First-principles data

Within DFT-PBEsol, ordered AlP$_{0.5}$As$_{0.5}$ (space group #156) (on the lattice of Ga2PAs) is found to have a mean distance to the nearest neighbour of 2.384 Å and a mean distance from the Al site to its 4 nearest neighbours of 2.402 Å.

Within rVV10, InGaBN$_{3}$ (space group #38) is found to have a volume of 13.1 Å³ per atom.

wurtzite Si$_{0.5}$Ge$_{0.5}$ (+1% uniaxial strain along [1-100]) was studied in GFN1-xTB (tight binding), where its energy relative to the unstrained cell equals 0.771 meV/atom and its uniaxial stress, positive in tension equals 1.070 GPa.

Within DFT-PBE, ordered GeS$_{0.5}$Te$_{0.5}$ (space group #8) (remark: doubtful) is found to have a hole mass (harmonic mean over directions) of 0.084 m_e.

ordered In$_{0.5}$Ga$_{0.5}$N (space group #156) (+1% uniaxial strain along [11-20]) was studied in GFN1-xTB (tight binding), where its energy relative to the unstrained cell equals 0.481 meV/atom and its uniaxial stress, positive in tension equals 1.031 GPa.

Al$_{6}$Co$_{6}$Ti (space group #191) was studied in SevenNet-l3i5 (machine-learned potential), where its formation energy equals -0.46 eV per atom.

ordered SnGe$_{0.5}$Si$_{1.5}$N$_{4}$ (space group #6) (+1% biaxial strain in the (001) plane, other dimensions held) was studied in HSE06@PBE, where its calculated smallest direct gap equals 3.323 eV.

ordered Mg$_{0.25}$Cd$_{0.5}$Zn$_{0.25}$S (space group #156) (+1.6% uniaxial strain along [11-20], other dimensions held) was studied in DFT-PBEsol, where its hole mass (harmonic mean over directions) equals 0.496 m_e, its energy relative to the unstrained cell equals 1.311 meV/atom and its uniaxial stress, positive in tension equals 1.389 GPa.

Hf2TiS6 (space group P-3m1) (+0.8% biaxial strain in the (0001) plane) was studied in GLLB-SC, where its calculated smallest direct gap equals 1.010 eV.

W3Co2Ni (space group P-3m1) was studied in DFT-PBE, where its formation energy equals 0.10 eV per atom.

VTi$_{3}$O$_{8}$ (space group #115) (-1.6% uniaxial strain along [001]) was studied in DFT-PBE, where its magnetic moment equals 0.08 μB per atom.

Within PET-OMat-S (machine-learned potential), ordered SrI$_{0.25}$Cl$_{1.75}$ (space group #6) is found to have a bulk modulus of 24 GPa.

CdI2-type hafnium diselenide (-3% biaxial strain in the (0001) plane) was studied in DFT (LDA) (remark: without LO-TO splitting), where its highest zone-center phonon equals 232 cm⁻¹.

silica (space group #227) (+1.2% uniaxial strain along [001]) was studied in DFT-PBE, where its electron effective mass equals 1.59 electron masses. As measured, SiO2 (amorphous) has an electron mass of 0.5 m_e (film, tunnelling effective mass, thermally grown thin oxide, Fowler-Nordheim tunnelling).

t-hafnium oxide (+2.4% uniaxial strain along [001]) was studied in DFT-PBEsol, where its volume equals 11.1 Å³ per atom. As measured, unstrained HfO2 (P21/c) has a volume of 11.53 Å³/atom (diffraction).

Within MACE-MPA-0 (machine-learned potential), SrIn2SbP (space group P63mc) is found to have a volume of 31.0 Å³ per atom.

Within DFT-PBE, C15b Ni$_{5}$Zr (+2.4% biaxial strain in the (111) plane, other dimensions held) (remark: doubtful) is found to have a magnetic moment of 0.12 μB per atom.

Within DFT-PBEsol, D022 TaAl3 (space group I4/mmm) is found to have a density of states within about 0.2 eV of the Fermi level of 0.156 states/eV per atom and a mean Fermi velocity of 3.449 10⁵ m/s.

ScLuLa$_{2}$O$_{6}$ (space group #6) was studied in DFT-PBEsol, where its formation energy equals -3.48 eV per atom.

Within MACE-MPA-0 (machine-learned potential), Y5Si3C (space group P63/mcm) (+3.6% uniaxial strain along [1-100]) is found to have an energy relative to the unstrained cell of 8.935 meV/atom and a uniaxial stress, positive in tension of 3.571 GPa.

Within PET-OMat-S (machine-learned potential), a two-dimensional crystal of MoTaTe$_{4}$ is found to have a formation energy of -0.30 eV per atom.

Hg$_{2}$CdTe$_{3}$ (space group #21) was studied in Stillinger-Weber (force field), where its shear modulus (Hill average) equals 16.15 GPa and its Young's modulus (Hill average) equals 42.99 GPa.

Within LAK, fcc palladium is found to have a volume of 16.4 Å³ per atom. When it is measured, the volume is 14.75 Å³/atom (diffraction).

Within DFT-PBEsol, W$_{5}$Ge$_{3}$ (space group #193) (-1% biaxial strain in the (10-10) plane) is found to have a volume of 14.9 Å³ per atom.

Ga2TeSe (space group P3m1) was studied in MACE-MPA-0+D3(BJ) (machine-learned potential), where its shear modulus (Hill average) equals 18.49 GPa, its Young's modulus (Hill average) equals 46.23 GPa, its elastic constant C11 equals 71.19 GPa, its elastic constant C12 equals 21.81 GPa, its elastic constant C13 equals 14.15 GPa and its elastic constant C33 equals 44.16 GPa.

Within DFT (LDA), TiSiC$_{2}$ (space group #186) (at 4 GPa) is found to have a volume of 11.1 Å³ per atom.

Within DFT-PBEsol, ordered SrZr$_{0.5}$Ti$_{0.5}$O$_{3}$ (space group #123) (at 2 GPa) is found to have a volume of 12.9 Å³ per atom.

Within revPBE, CsCl-type TlCa (space group #221) is found to have a volume of 31.4 Å³ per atom. Experiment gives TlCa (Pm-3m) a volume of 28.47 Å³/atom (diffraction).

Within DFT-PBE, full-Heusler AlFe$_{2}$Nb (+1.5% biaxial strain in the (001) plane) is found to have an energy relative to the unstrained cell of 7.132 meV/atom and a mean in-plane stress, positive in tension of 6.160 GPa.

SnSi3 (space group P3m1) (at 1 GPa) was studied in DFT-PBEsol, where its change in volume equals -1.295 %.

VSiC$_{2}$ (space group #156) (on the lattice of NbSiC2) was studied in DFT-r2SCAN, where its calculated band gap equals 0.00 eV.

Within SevenNet-l3i5 (machine-learned potential), VAl3N (space group Pm-3m) is found to have a volume of 12.9 Å³ per atom.